DFT results

We ran PET-OMAD-S (machine-learned potential) on LiGaAl (P63/mmc, hexagonal) and found that its mean atomic volume is 16.3 Å3/atom.
When B2 MgAg (Pm-3m, cubic) is calculated with DFT (r2SCAN), the mean atomic volume is 18.0 Å3/atom. When it is measured, the volume is 17.64 Å³/atom (diffraction).
We ran DFT (r2SCAN) on antifluorite Li2Se (Fm-3m) and found that its mean atomic volume is 18.1 Å3/atom. When it is measured, the volume is 18.05 Å³/atom (diffraction).
When Cu2TlS2 (I4/mmm, tetragonal) is calculated with PET-OMAD-S (machine-learned potential), the mean atomic volume is 18.3 Å3/atom. As measured, it has a volume of 19.09 Å³/atom (diffraction).
We ran DFT-PBEsol on scheelite SrWO4 and found that its mean atomic volume is 14.5 Å3/atom.
We ran DFT-PBEsol on Ag2S (Pn-3m, cubic) and found that its mean atomic volume is 25.2 Å3/atom. When Ag2S (P21/c) is measured, the volume is 18.95 Å³/atom (diffraction).
We ran DFT-PBE on B1 CaS and found that its mean atomic volume is 23.4 Å3/atom. Measurements on it find a volume of 23.03 Å³/atom (diffraction).
When Os (P63/mmc) (at 6 GPa) is calculated with PET-OMAD-S (machine-learned potential), the mean atomic volume is 13.7 Å3/atom. Measurements on Os (P63/mmc) at ambient pressure find a volume of 13.99 Å³/atom (diffraction).
We ran GFN1-xTB (tight binding) on ordered Ga0.5Al0.5As (P3m1, trigonal) and found that its mean atomic volume is 22.8 Å3/atom.
When graphite (C) (P63/mmc, hexagonal) is calculated with rev-vdW-DF2, the mean atomic volume is 8.7 Å3/atom. In experiments on it, the volume is 8.82 Å³/atom (diffraction).
When NaCl-type HgS is calculated with DFT-PBEsol, the mean atomic volume is 20.4 Å3/atom. In experiments on HgS (F-43m), the volume is 25.05 Å³/atom (diffraction).
When Hf2CN (P4/mmm, tetragonal) is calculated with DFT-PBE, the mean atomic volume is 12.2 Å3/atom.